Simulation summary

Formula & Space group & Case & Theory & Remark & Highest zone-center phonon [cm⁻¹] & experiment \\
\hline
hexagonal GaInSeTe & #187 & +3.6% [11$\bar{2}$0] uniaxial strain & SevenNet-0+D3(BJ) (machine-learned potential) & without LO-TO splitting & 238 & - \\
wurtzite ZnS & P63mc & +2.4% shear strain between [11-20] and [1-100] & Stillinger-Weber (force field) & without LO-TO splitting & 473 & unstrained ZnS (F-43m): highest zone-centre phonon 277 cm⁻¹ (Raman scattering at room temperature) \\